Calculated properties

Task: estimate the DFT (r2SCAN) result for RbCoRhS3 (P21/m, #11).
Answer: volume 21 Å³/atom

Task: estimate the r2SCAN+U+rVV10 result for AgMoCl4 (C2/c, #15).
Answer: volume 24 Å³/atom

Task: estimate the r2SCAN+rVV10 result for Tl2PuBr6 (P-31m).
Answer: volume 38 Å³/atom

Task: estimate the DFT (r2SCAN) result for Fe2CoSi (Pmmm, #47).
Answer: volume 11 Å³/atom

Q: What does DFT (r2SCAN) give for Hf2Zr4C3S3 (C2/c, #15)?
A: The volume is 15 Å³/atom.

Task: estimate the DFT (r2SCAN) result for Ba3CdPtO6 (R-3c, #167).
Answer: volume 16 Å³/atom

Task: estimate the DFT (r2SCAN) result for Y5PdIn2 (Pbam, #55).
Answer: volume 27 Å³/atom

Q: What does DFT (r2SCAN) give for IrSn3S (C2/c)?
A: The volume is 24 Å³/atom.

Q: What does r2SCAN+U give for BaBiPuO6 (P-31c, #163)?
A: The volume is 18 Å³/atom.

Task: estimate the r2SCAN+rVV10 result for Tl6TaCl12 (R-3, #148).
Answer: volume 30 Å³/atom

Q: What does r2SCAN+rVV10 give for Ba2In2Se5 (Pbca, #61)?
A: The volume is 31 Å³/atom.
In experiments on it, the volume is 30.57 Å³/atom (diffraction).

Q: What does DFT (r2SCAN) give for In2Ga17 (R-3m)?
A: The volume is 19 Å³/atom.